DFT results

PBEsol on HSE06 bands + SOC gives AgYTe2 in C2/m, no. 12 a basal-plane component of the electron mobility tensor at 300 K of 45.63 cm²/Vs, a μe along c at 300 K of 11.90 cm²/Vs, an isotropically averaged hole mobility (T = 300 K) of 215.8 cm²/Vs, a hole mobility perpendicular to the c axis at 300 K of 262.2 cm²/Vs and a c-axis μp at 300 K of 123.0 cm²/Vs.
PBEsol on HSE06 bands + SOC gives 2H-WSe2 a basal-plane component of the electron mobility tensor at 300 K of 202.9 cm²/Vs, an isotropically averaged hole mobility (T = 300 K) of 447.1 cm²/Vs, a hole mobility perpendicular to the c axis at 300 K of 507.2 cm²/Vs and a c-axis μp at 300 K of 327.1 cm²/Vs. When it is measured, the electron mobility is 100 cm²/(V s) (2H, in the basal plane, Hall mobility, n-type), the hole mobility is 80 cm²/(V s) (1e+16 carriers per cm³, 295 K, Hall mobility, Hall coefficient and conductivity) and the hole mobility is 178 cm²/(V s) (4.3e+16 carriers per cm³, in the basal plane, 295 K, Hall mobility, van der Pauw Hall effect).